DFT results

Task: estimate the r2SCAN+rVV10 result for monoclinic C5H5F3N2O3 in P21/c.
Answer: average volume per atom 9.5 Å³/atom
Experimentally, it has a volume of 10.21 Å³/atom (113 K, diffraction).

Q: What does r2SCAN+rVV10 give for monoclinic Pb3K2Cl8 in C2/m?
A: The average volume per atom is 34.1 Å³/atom.

Task: estimate the r²SCAN result for monoclinic Sr5C4S in Cm.
Answer: average volume per atom 27.9 Å³/atom

Task: estimate the r²SCAN result for monoclinic Sn8Ag3Ba3 in C2/m.
Answer: average volume per atom 28.7 Å³/atom

Q: What does r²SCAN give for Mg2CoIn in Cmcm?
A: The average volume per atom is 19.2 Å³/atom.

Q: What does r²SCAN give for trigonal Cr2GaTlO8 in P-3m1?
A: The average volume per atom is 15.6 Å³/atom.

Q: What does r2SCAN+U+rVV10 give for triclinic FeCo9O20 in P-1?
A: The average volume per atom is 10.0 Å³/atom.

Task: estimate the r2SCAN+rVV10 result for C3H5CdNO2S in P212121.
Answer: average volume per atom 9.6 Å³/atom
Experiment gives it a volume of 9.80 Å³/atom (150 K, diffraction).

Q: What does r²SCAN give for trigonal Al7Ga4Zn in P-3m1?
A: The average volume per atom is 16.2 Å³/atom.

Q: What does r2SCAN+rVV10 give for tetragonal BiYLa in P4/nmm?
A: The average volume per atom is 32.4 Å³/atom.

Task: estimate the r²SCAN result for hexagonal VTiCAs in P63mc.
Answer: average volume per atom 12.5 Å³/atom

Task: estimate the r2SCAN+rVV10 result for monoclinic GaSBr7 in Pc.
Answer: average volume per atom 32.4 Å³/atom

Task: estimate the r²SCAN result for rhombohedral Ni8MgCa3 in R3m.
Answer: average volume per atom 14.5 Å³/atom

Q: What does r²SCAN give for hexagonal Cu3Ca7 in P63mc?
A: The average volume per atom is 30.6 Å³/atom.

Q: What does r²SCAN give for tetragonal Y2BaF8 in I-42m?
A: The average volume per atom is 17.6 Å³/atom.

Q: What does r²SCAN give for orthorhombic Ga3NiTi2 in Pmm2?
A: The average volume per atom is 14.6 Å³/atom.

Task: estimate the r²SCAN result for triclinic PdBaF5 in P-1.
Answer: average volume per atom 14.8 Å³/atom

Task: estimate the r²SCAN result for LaCu2F8 in C2.
Answer: average volume per atom 13.0 Å³/atom

Q: What does r2SCAN+rVV10 give for trigonal ThAgRbCl6 in P-31c?
A: The average volume per atom is 33.4 Å³/atom.

Q: What does r2SCAN+U+rVV10 give for cubic MnFr2I6 in Fm-3m?
A: The average volume per atom is 41.2 Å³/atom.

Task: estimate the r²SCAN result for TbHoCF2 in P3m1.
Answer: average volume per atom 14.6 Å³/atom

Task: estimate the r²SCAN result for tetragonal Sc11Si10 in I4/mmm.
Answer: average volume per atom 18.4 Å³/atom

Task: estimate the r2SCAN+U result for MnFe3(PO4)4 in Pc.
Answer: average volume per atom 11.5 Å³/atom

Task: estimate the r²SCAN result for tetragonal Al2RuSc3 in P4/mmm.
Answer: average volume per atom 18.3 Å³/atom